Simulation summary

BaMg2SbBi in Cm was studied in PET-OMat-S (machine-learned potential), where its volume equals 34.1 Å³ per atom.
Within GGA-PBEsol, RaCa2Sb2 in P-3m1 is found to have a volume of 39.0 Å³ per atom.
In2Ga2BAs5 in I-4m2 was studied in r²SCAN, where its volume equals 22.9 Å³ per atom.
Ag8In3 in C2/m was studied in PET-MAD-S 1.6 (machine-learned potential), where its volume equals 18.6 Å³ per atom.
Within PET-OMat-S+D3(BJ) (machine-learned potential), RbSrCl3 in P4/mbm is found to have a volume of 33.7 Å³ per atom.
Within GGA-PBEsol, ZnTa2O6 in Imm2 is found to have a volume of 12.0 Å³ per atom. In the lab, ZnTa2O6 (Pbcn) shows a volume of 11.32 Å³/atom (diffraction).
Within r2SCAN+SOC, LaRhSiN in P4/nmm is found to have a volume of 16.4 Å³ per atom.
Within GGA-PBEsol, Pd3Cu3Sn2 in Pmmm is found to have a volume of 14.8 Å³ per atom.